Computed values

zinc silicate phase II, Te_Si defect, 1 out of 4; DFT-PBEsol; calculated maximum bandgap in the neighbourhood of the Fermi energy: 2.254 eV; calculated occupied-unoccupied gap: 2.254 eV [lab value: undoped Zn2SiO4 (willemite, R-3): band gap = 5.4 eV]
ScSe2 (P-1), sheet, 3 layers; DFT (LDA); CBM depth below vacuum: 4.97 eV
CdHgSe2 (P3m1, trigonal); DFT-HSE06; calculated maximum bandgap in the neighbourhood of the Fermi energy: 0.522 eV; calculated occupied-unoccupied gap: 0.522 eV
Sr2P (11-20) surface (R-3m, rhombohedral), film thickness 8.8 Å; DFT-r2SCAN; γ_surf: 0.61 J/m^2
Y5Ir4In (1 1 0) surface (P4/mmm, tetragonal), film thickness 9.4 Å; DFT-PBEsol; γ_surf: 1.31 J/m^2
Hf3Cu4SiGe (P-6, hexagonal); DFT (LDA); density of states N(E) averaged over approximately E_F ± 0.4 eV: 0.343 states/eV per atom
SrZnO2 (Pna21), (010) surface, 10.8 Å film; optPBE-vdW; calculated E_g (direct): 1.983 eV [lab value: SrZnO2 (Pnma): band gap = 3.95 eV (nanostructure, optical absorption edge)]
Ba2Au2Sn (0 1 0) surface (Immm, orthorhombic), film thickness 6.4 Å; DFT-PBEsol; ionization energy: 2.99 eV
TaPd9Sb2 (P4/mmm, tetragonal), neutral Ta_Sb defect, 24-atom host supercell; r2SCAN-L; density of states N(E) averaged over approximately E_F ± 0.4 eV: 0.550 states/eV per atom
Hf4SiN3 (P63/mmc), neutral Hf vacancy (6-fold site), 48-atom cell; v2-sregTM (remark: doubtful); density of states N(E) averaged over approximately E_F ± 0.4 eV: 0.267 states/eV per atom
NbPtSi (0 1 0) surface (Pnma, orthorhombic), film thickness 5.7 Å; r2SCAN+SOC; E_vac − E_F: 4.61 eV
Na2SiTeO6 (R3, rhombohedral), Se_Te defect, 1 out of 4; TASK; calculated maximum bandgap in the neighbourhood of the Fermi energy: 4.785 eV; calculated occupied-unoccupied gap: 4.785 eV
Ca4PbTe5 (1 1 0) surface (I4/mmm, tetragonal), film thickness 9.5 Å; DFT-r2SCAN; CBM depth below vacuum: 3.11 eV
PdNb2S4Se2 (C2/m, monoclinic); HSE06+D3(BJ); density of states N(E) averaged over approximately E_F ± 0.2 eV: 0.143 states/eV per atom
K3Na3Cd3SnPb2S12 (C2); DFT-PBEsol (remark: doubtful: it relaxed to a cell whose proportions differ from the given one's by over 8%); E_form: -0.72 eV/atom
RuIr3 (C2/m, monoclinic), Au_Ir defect (site 3 of 3), 1 out of 24; DFT-r2SCAN; unit-cell edge length a: 5.424 Å; unit-cell parameter b: 5.421 Å; lattice parameter c: 8.143 Å; average nearest-neighbor distance at the 12-coordinate dopant site: 2.756 Å; volumetric strain based on volume per atom: 0.660 %